| formula | symmetry | case | functional | remark | result | experimental value |
|---|---|---|---|---|---|---|
| La2RuAlO6 | P4/mmm | at 4.5 GPa | PBEsol | - | net magnetic moment 0.01 μB per atom | - |
| CuZr | Pm-3m | - | PBE | doubtful: it includes the strain energy of another functional's geometry | formation energy -0.10 eV per atom | - |
| GaIn$_{5}$Sb$_{6}$ | C2/m | under 0.5 GPa pressure | r²SCAN | - | lattice constant a 13.29 Å; lattice constant b 6.054 Å; lattice constant c 8.600 Å; density 6.975 g/cm³; mean distance to the nearest neighbour 2.954 Å; shortest distance from Sb to its first shell of neighbours 2.872 Å | - |
| ordered Ga$_{0.375}$Al$_{0.625}$As | P3m1 | 12% unlike-species pairs, P3m1 ordering | GFN1-xTB (tight binding) | - | volume 22.5 Å³ per atom | - |
| CHfMoN | P3m1 | (0001) in-plane biaxial strain of -2% | PET-OMat-S (machine-learned potential) | - | volume 10.9 Å³ per atom | - |
| ordered Sc$_{0.5}$In$_{0.5}$N | Pmmn | - | PET-MAD-S 1.6 (machine-learned potential) | - | shear modulus (Hill average) 117.2 GPa; Young's modulus (Hill average) 292.2 GPa; Poisson's ratio (Hill average) 0.247; longitudinal speed of sound in a polycrystal 7.304 km/s; transverse speed of sound in a polycrystal 4.234 km/s; elastic Debye temperature 612.3 K | - |
| GeN$_{2}$Zn | R3m | under 12 GPa pressure | PW91 | - | lowest optical phonon at the zone centre (negative if imaginary) 111.6 cm⁻¹ | - |
| Gd2GaAlO6 | R3 | - | MACE-MPA-0 (machine-learned potential) | - | elastic constant C44 60.55 GPa; Poisson's ratio (Hill average) 0.337; longitudinal speed of sound in a polycrystal 5.830 km/s; transverse speed of sound in a polycrystal 2.892 km/s; elastic Debye temperature 420.3 K | - |
| HfMoO$_{5}$ | Pm | - | PBEsol | doubtful | mean electron effective mass 0.77 electron masses | - |
| InN$_{3}$ScY | P$\bar{3}$m1 | - | PBE | - | mean electron effective mass 0.35 electron masses | - |
| N$_{4}$OSSi$_{2}$Ti$_{2}$ | Cm | (001) in-plane biaxial strain of -1% | PBE | - | longest distance from Ti to its first shell of neighbours 2.257 Å; strain normal to the (001) plane 0.183 % | - |
| SSn | - | sheet | PBEsol | - | electron affinity 3.20 eV | - |
| LaGaCuS4 | I4mm | at 15 GPa | PBEsol | - | lattice constant a 3.862 Å; lattice constant c 15.43 Å; density 5.780 g/cm³; mean distance to the nearest neighbour 2.393 Å; mean distance from the Ga site to its 9 nearest neighbours 2.759 Å | - |
| AuIn$_{2}$ | R3m | uniaxial [0001] strain of -1.5% | PBE | - | lattice constant a 3.746 Å; lattice constant c 18.72 Å; density 9.343 g/cm³; mean distance to the nearest neighbour 2.876 Å; shortest distance from In to its first shell of neighbours 2.875 Å; longest distance from In to its first shell of neighbours 2.878 Å | unstrained AuIn2 (Fm-3m): density 10.3 g/cm³ |
| O$_{6}$Pb$_{2}$SnTi | P4mm | (001) in-plane biaxial strain of +2% | PBEsol | - | strain normal to the (001) plane -2.150 % | - |
| MoNbSSe$_{3}$ | P3m1 | - | PBE+D3(BJ) | - | resistivity times mean free path, ρλ (along c) 224.3 10⁻¹⁶ Ω m² | - |
| ε-AuSn$_{2}$ | - | (001)-plane biaxial strain: +1.5%, cell clamped out of plane | SCAN | - | density of states within about 0.4 eV of the Fermi level 0.370 states/eV per atom | - |
| AgAs$_{2}$CuS$_{2}$ | Pmn2$_{1}$ | (010) in-plane biaxial strain of -2% | PBE | - | volume 21.5 Å³ per atom | - |
| GeHf$_{2}$N$_{4}$ | P2$_{1}$/m | - | SevenNet-l3i5 (machine-learned potential) | - | bulk modulus 125 GPa | - |
| Al$_{3}$CoTi$_{2}$ | P4mm | - | PBEsol | - | lattice constant a 2.888 Å; lattice constant c 10.37 Å; density 4.527 g/cm³; mean distance to the nearest neighbour 2.601 Å; shortest distance from Ti to its first shell of neighbours 2.746 Å; longest distance from Ti to its first shell of neighbours 2.895 Å | - |
| Ag$_{3}$Cu$_{3}$Sn$_{2}$ | Pmm2 | - | vdW-DF-C09 | - | density of states within about 0.2 eV of the Fermi level 0.272 states/eV per atom | - |
| AsS$_{3}$Tl$_{3}$ | R3m | under 1 GPa pressure | PBEsol | - | volume 24.7 Å³ per atom | AsS3Tl3 (R3m) at ambient pressure: volume 26.41 Å³/atom (diffraction) |
| beta-Cl$_{2}$Mg | - | - | r2SCAN+D4 | - | volume 22.2 Å³ per atom | volume 22.68 Å³/atom (diffraction) |
| W3Ge2Si4 | Cm | +0.75% biaxial strain in the (001) plane | r²SCAN | - | volume 14.1 Å³ per atom | - |